TiMoAl2 (space group P4/mmm) / PET-OMat-S (machine-learned potential) / elastic constant C11 226.1 GPa / elastic constant C12 84.38 GPa / elastic constant C13 106.3 GPa / elastic constant C33 175.3 GPa / elastic constant C44 93.16 GPa
PtCo2Fe3 (space group P-3m1, trigonal) / PET-OMat-S (machine-learned potential) / elastic constant C11 272.3 GPa / elastic constant C12 129.7 GPa / elastic constant C13 96.18 GPa / elastic constant C33 313.8 GPa / elastic constant C44 28.54 GPa
TiCu2Ni (space group F-43m, cubic) / SevenNet-0 (machine-learned potential) / elastic constant C11 140.6 GPa / elastic constant C12 151.9 GPa / elastic constant C44 33.47 GPa
α-tin (space group Fd-3m, cubic) / CHGNet 0.3.0 (machine-learned potential) / elastic constant C11 38.17 GPa / elastic constant C12 44.79 GPa / elastic constant C44 -9.79 GPa; vs measured: C11 = 69 GPa (semiconducting form), C12 = 29 GPa (diamond), C44 = 32 GPa (inelastic neutron scattering data)
Fe4N (space group Pm-3m) / PBEsol (remark: doubtful) / elastic constant C11 283.3 GPa
RbI (rubidium iodide) (space group P6_3/mmc, hexagonal), at 1 GPa, started as wurtzite / PBE / elastic constant C11 14.50 GPa / elastic constant C12 16.23 GPa / elastic constant C13 3.64 GPa / elastic constant C33 31.47 GPa / elastic constant C44 1.93 GPa
SnAg2Cu (space group Fm-3m, cubic) / SevenNet-l3i5 (machine-learned potential) / elastic constant C11 80.01 GPa / elastic constant C12 100.1 GPa / elastic constant C44 23.26 GPa
NiCo (space group Pm-3m, cubic) / EAM (force field) (remark: doubtful: the cell is unstable against strain in DFT) / elastic constant C11 132.0 GPa / elastic constant C12 156.4 GPa / elastic constant C44 114.9 GPa
Sc2BeP2Te (space group P-6m2, hexagonal) / PBE (remark: doubtful: the cell is unstable against strain in DFT) / elastic constant C11 84.12 GPa / elastic constant C12 39.57 GPa / elastic constant C13 45.44 GPa / elastic constant C33 127.5 GPa / elastic constant C44 -9.69 GPa
body-centered cubic ruthenium / r²SCAN (remark: doubtful: the cell is unstable against strain in DFT) / elastic constant C11 64.65 GPa / elastic constant C12 428.9 GPa / elastic constant C44 186.5 GPa
zinc-blende lead telluride / LDA (remark: doubtful: the cell is unstable against strain in DFT) / elastic constant C11 30.62 GPa / elastic constant C12 29.30 GPa / elastic constant C44 -8.51 GPa
SnCo4P (space group P-6m2, hexagonal) / SevenNet-0 (machine-learned potential) / elastic constant C11 115.5 GPa / elastic constant C12 392.9 GPa / elastic constant C13 119.6 GPa / elastic constant C33 320.5 GPa / elastic constant C44 -19.15 GPa
ordered Li0.5Na0.5O (space group P4/mmm, tetragonal) / PBEsol (remark: doubtful: the cell is unstable against strain in DFT) / elastic constant C11 63.47 GPa / elastic constant C12 90.89 GPa / elastic constant C13 22.48 GPa / elastic constant C33 132.9 GPa / elastic constant C44 -17.70 GPa
Al4InBN6 (space group P3m1, trigonal) / PET-OMat-S (machine-learned potential) / elastic constant C11 -42.14 GPa / elastic constant C12 476.6 GPa / elastic constant C13 95.73 GPa / elastic constant C33 404.3 GPa / elastic constant C44 64.37 GPa
Ga3ScC (space group Pm-3m, cubic) / PET-OMat-S (machine-learned potential) (remark: doubtful: the cell is unstable against strain in DFT) / elastic constant C11 101.9 GPa / elastic constant C12 58.67 GPa / elastic constant C44 -1.71 GPa
TiO2 (titanium dioxide) (space group P4_2/nmc, tetragonal) / PET-OMat-S (machine-learned potential) (remark: doubtful: the cell is unstable against strain in DFT) / elastic constant C11 226.9 GPa / elastic constant C12 324.6 GPa / elastic constant C13 61.91 GPa / elastic constant C33 141.1 GPa / elastic constant C44 -148.3 GPa
NbKSe3 (space group R3m, rhombohedral) / MACE-MPA-0 (machine-learned potential) (remark: doubtful: the cell is unstable against strain in DFT) / elastic constant C11 46.11 GPa / elastic constant C12 32.35 GPa / elastic constant C13 16.74 GPa / elastic constant C33 36.94 GPa / elastic constant C44 -8.54 GPa
MgSiNi3 (space group Pm-3m, cubic) / SevenNet-l3i5 (machine-learned potential) / elastic constant C11 223.5 GPa / elastic constant C12 2.17 GPa / elastic constant C44 -3.06 GPa
CuAsC2O6 (space group R-3, rhombohedral) / SevenNet-0 (machine-learned potential) / elastic constant C11 142.2 GPa / elastic constant C12 116.8 GPa / elastic constant C13 63.18 GPa / elastic constant C33 100.2 GPa / elastic constant C44 -15.28 GPa
CuO (cupric oxide) (space group P4_2/mnm, tetragonal) / r²SCAN (remark: doubtful: the cell is unstable against strain in DFT) / elastic constant C11 191.2 GPa / elastic constant C12 129.2 GPa / elastic constant C13 130.7 GPa / elastic constant C33 182.5 GPa / elastic constant C44 -257.2 GPa
ZnAgH2 (space group P4/mmm, tetragonal) / PET-OMAD-S (machine-learned potential) / elastic constant C11 135.9 GPa / elastic constant C12 50.67 GPa / elastic constant C13 28.16 GPa / elastic constant C33 50.23 GPa / elastic constant C44 -14.00 GPa
FeCoPd2 (space group Fm-3m) / PET-OMat-S (machine-learned potential) (remark: doubtful: the cell is unstable against strain in DFT) / elastic constant C11 108.3 GPa / elastic constant C12 200.1 GPa / elastic constant C44 90.38 GPa
SnO2 (tin dioxide) (space group P3_221, trigonal) / PBEsol / elastic constant C11 13.36 GPa / elastic constant C12 12.85 GPa / elastic constant C13 7.55 GPa / elastic constant C33 41.28 GPa / elastic constant C44 1.41 GPa
In4NPAs2 (space group P-42m, tetragonal) / GFN1-xTB (tight binding) / elastic constant C11 78.17 GPa / elastic constant C12 52.52 GPa / elastic constant C13 50.46 GPa / elastic constant C33 77.83 GPa / elastic constant C44 -7.84 GPa
B1 indium nitride, on the lattice of HfN / PBE (remark: doubtful) / elastic constant C11 414.2 GPa / Poisson's ratio (Hill average) 0.281 / longitudinal speed of sound in a polycrystal 6.809 km/s
SnCuMgGeO6 (space group R3, rhombohedral) / SevenNet-l3i5 (machine-learned potential) / elastic constant C11 253.0 GPa / elastic constant C12 145.2 GPa / elastic constant C13 82.04 GPa / elastic constant C33 214.2 GPa / elastic constant C44 -3.84 GPa
Co6WTa (space group P-6m2, hexagonal) / EAM (force field) / elastic constant C11 128.0 GPa / elastic constant C12 387.9 GPa / elastic constant C13 144.1 GPa / elastic constant C33 355.1 GPa / elastic constant C44 47.17 GPa
Au5HCl4 (space group I4/mmm) / rVV10 / elastic constant C11 21.23 GPa / elastic constant C12 22.06 GPa / elastic constant C13 28.94 GPa / elastic constant C33 77.67 GPa / elastic constant C44 13.88 GPa
SnSe (tin selenide) (space group P4/nmm, tetragonal) / rev-vdW-DF2 (remark: doubtful: the cell is unstable against strain in DFT) / elastic constant C11 20.65 GPa / elastic constant C12 69.06 GPa / elastic constant C13 16.26 GPa / elastic constant C33 25.69 GPa / elastic constant C44 4.13 GPa
Pt2LiGe (space group Fm-3m, cubic) / LDA (remark: doubtful: the cell is unstable against strain in DFT) / elastic constant C11 109.4 GPa / elastic constant C12 225.9 GPa / elastic constant C44 82.56 GPa
PtCo (space group Pm-3m, cubic) / PBEsol (remark: doubtful: the cell is unstable against strain in DFT) / elastic constant C11 128.3 GPa / elastic constant C12 298.4 GPa / elastic constant C44 144.2 GPa
CoAl3 (space group P4/mmm) / PET-OMat-S (machine-learned potential) / elastic constant C11 221.1 GPa / elastic constant C12 83.40 GPa / elastic constant C13 27.56 GPa / elastic constant C33 155.8 GPa / elastic constant C44 -19.91 GPa